| Formula | Space group | System | Functional | Remark | Result | expt. |
|---|---|---|---|---|---|---|
| Cd$_{3}$SeTe$_{2}$ | P3m1 | lattice parameters set to Hg$_{3}$SeTe$_{2}$ values | PET-OMat-S+D3(BJ) (machine-learned potential) | - | c$_{44}$ 11.26 GPa; Poisson's ratio (Voigt–Reuss–Hill average) 0.346; polycrystalline longitudinal sound velocity 3.168 km/s; v$_{t}$ (polycrystal) 1.539 km/s; Debye temperature Θ$_{D}$ from the average sound velocity 160.0 K | - |
| CaSi$_{2}$Zn$_{2}$ | P4/nmm | - | PBEsol | - | ΔE$_{f}$ -0.30 eV atom⁻¹ | - |
| BaCNa$_{4}$S | P$\bar{6}$m2 | - | PW91 | - | electronic DOS in a window of about ±0.2 eV centered on the Fermi energy 0.307 states/eV per atom | - |
| CoIrRu | P3m1 | - | PBEsol | - | mean atomic volume 12.8 Å³/atom | - |
| Ga$_{3}$N$_{8}$Nb$_{3}$ | Pm | (100) biaxial strain, ε = +2% | PBE | - | unit cell dimension a 8.058 Å; length of lattice vector b 3.414 Å; c-axis lattice parameter 8.408 Å; D$_{calc}$ 4.870 g/cc; mean nearest-neighbour (NN) spacing 1.940 Å; minimum first-shell coordination distance d$_{min}$ of Ga 1.916 Å | - |
| LaP$_{2}$Pd$_{2}$ | I4/mmm | lattice parameters set to LaNi$_{2}$P$_{2}$ values | r2SCAN | - | electronic DOS in a window of about ±0.2 eV centered on the Fermi energy 0.261 states/eV per atom | - |
| LaPt$_{2}$Si | R$\bar{3}$m | uniaxially strained by +1% along [11$\bar{2}$0] | PBE | - | electronic DOS in a window of about ±0.2 eV centered on the Fermi energy 0.450 states/eV per atom; average Fermi velocity 6.212 10⁵ m/s; energy difference ΔE with respect to the unstrained lattice 0.788 meV atom⁻¹; σ (uniaxial, tension positive) 1.199 GPa | - |
| ordered Mg$_{0.5}$Cd$_{0.25}$Zn$_{0.25}$Se | P4/mmm | (110) biaxial strain, ε = -2.25% | LAK | doubtful | electronic DOS in a window of about ±0.2 eV centered on the Fermi energy 0.043 states/eV per atom | - |
| ordered Ge$_{2.5}$Si$_{0.5}$N$_{4}$ | I$\bar{4}$ | - | HSE06@PBE | - | computed E$_{g}$ 3.77 eV | - |
| titanium(IV) oxide | P4$_{2}$/nmc | - | PET-OMAD-S (machine-learned potential) | - | mean atomic volume 9.6 Å³/atom | TiO2 (P42/mnm): volume 10.39 Å³/atom (diffraction) |
| C$_{2}$ScV | R$\bar{3}$m | (0001) biaxial strain, ε = -0.75% | PBE | - | electronic DOS in a window of about ±0.2 eV centered on the Fermi energy 0.218 states/eV per atom; average Fermi velocity 4.167 10⁵ m/s; energy difference ΔE with respect to the unstrained lattice 1.982 meV atom⁻¹; mean in-plane stress (negative in compression) -3.412 GPa | - |
| ordered In$_{0.5}$Ga$_{0.5}$N | P$\bar{4}$m2 | applied [110]–[001] shear of +5.4% | HSE06@PBE | - | computed E$_{g}$ 1.26 eV | In0.5Ga0.5N (alloy, wurtzite, P63mc): band gap 1.75 eV (film, 295 K, optical absorption) |
| InAl3O6 | R3 | +2.4% biaxial strain in the (0001) plane, other dimensions held | HSE06@PBE | - | computed E$_{g}$^dir 5.050 eV | - |
| Co$_{3}$Fe$_{4}$Pt | Im$\bar{3}$m | - | r2SCAN+rVV10 | - | mean atomic volume 12.1 Å³/atom | - |
| MoSe$_{4}$Sn | P$\bar{6}$m2 | - | rev-vdW-DF2 | - | mean atomic volume 23.1 Å³/atom | - |
| ordered Hf$_{0.25}$Ti$_{0.75}$O$_{2}$ | Pmmm | - | PBE | - | unit cell dimension a 3.045 Å; length of lattice vector b 6.636 Å; c-axis lattice parameter 6.656 Å; D$_{calc}$ 5.558 g/cc; mean nearest-neighbour (NN) spacing 1.983 Å | - |
| WTe2 | - | sheet | PBEsol | - | ionization energy 3.98 eV | - |
| RbI | P63/mmc | at 1 GPa, started as wurtzite | PBE | - | computed E$_{g}$^dir 3.802 eV | RbI (Fm-3m) at ambient pressure: band gap 6.2 eV (at an uncertain temperature) |
| C49-titanium disilicide | - | uniaxially strained by -1% along [010] | PBE | - | unit cell dimension a 3.558 Å; length of lattice vector b 13.44 Å; c-axis lattice parameter 3.586 Å; D$_{calc}$ 4.028 g/cc; mean nearest-neighbour (NN) spacing 2.508 Å; minimum first-shell coordination distance d$_{min}$ of Ti 2.591 Å | TiSi2 (Cmcm): a = 3.55, b = 13.49, c = 3.55 Å (film, X-ray diffraction, on the paper's own axes); unstrained TiSi2 (C49, Cmcm): density 3.9 g/cm³ |
| CsNiO$_{4}$Si | P31c | - | r2SCAN | - | magnetic moment 0.00 μB/atom | - |
| ordered Ba$_{0.5}$Sr$_{0.5}$ZrO$_{3}$ | P4/mmm | ordered, space group P4/mmm, 67% unlike pairs | PBE | doubtful: the cells may differ in a second way, such as a distortion that only some of them made, so their differences needn't come from the stated change | energy relative to the ordered Imm2 structure 11.97 meV atom⁻¹ | - |
| CRu$_{3}$Sn | Pm$\bar{3}$m | - | PBEsol | - | electronic DOS in a window of about ±0.2 eV centered on the Fermi energy 0.327 states/eV per atom | - |
| Mg2ZnO3 | P-3m1 | +1% biaxial strain in the (11-20) plane | SCAN | - | m$_{e}$* 0.33 m_e | - |
| InN$_{4}$Y$_{3}$ | R$\bar{3}$m | - | SevenNet-l3i5+D3(BJ) (machine-learned potential) | - | mean atomic volume 14.1 Å³/atom | - |
| SnCd2ZnO4 | P3m1 | - | PBEsol | - | D$_{calc}$ 6.264 g/cc; mean nearest-neighbour (NN) spacing 2.121 Å; unit cell dimension a 3.488 Å; c-axis lattice parameter 11.90 Å; average distance from the Sn site to its 4 nearest neighbors 2.296 Å | - |
| PbZrO3 | Pm-3m | at 6 GPa | PBEsol | - | unit cell dimension a 4.098 Å; D$_{calc}$ 8.360 g/cc; mean nearest-neighbour (NN) spacing 2.219 Å | PbZrO3 (cubic perovskite, Pm-3m) at ambient pressure: density 7.9826 g/cm³ (520 K, X-ray density from lattice constant); PbZrO3 (cubic perovskite, paraelectric, Pm-3m) at ambient pressure: a = 4.16 Å (523 K) |
| FeO$_{2}$Zn | P4/mmm | - | PET-OMat-S (machine-learned potential) | - | mean atomic volume 11.3 Å³/atom | - |
| CsO$_{7}$TiV$_{2}$ | P2/c | - | PBE+U | - | ΔE$_{f}$ -2.64 eV atom⁻¹ | - |
| ordered Cd$_{0.5}$Zn$_{0.5}$SnSb$_{2}$ | I$\bar{4}$ | uniaxially strained by -3% along [100] | MACE-MPA-0 (machine-learned potential) | - | mean atomic volume 33.8 Å³/atom | - |
| Al$_{2}$Gd$_{3}$Ni$_{6}$ | Im$\bar{3}$m | - | PBE+U | - | magnetic moment 2.03 μB/atom | - |
| GePb$_{3}$Sn | Cm | - | PBEsol | - | average distance from the Pb site to its 4 nearest neighbors 2.905 Å | - |
| CaCsF$_{6}$Mn | Imma | - | PBE+U | - | magnetic moment 0.00 μB/atom | - |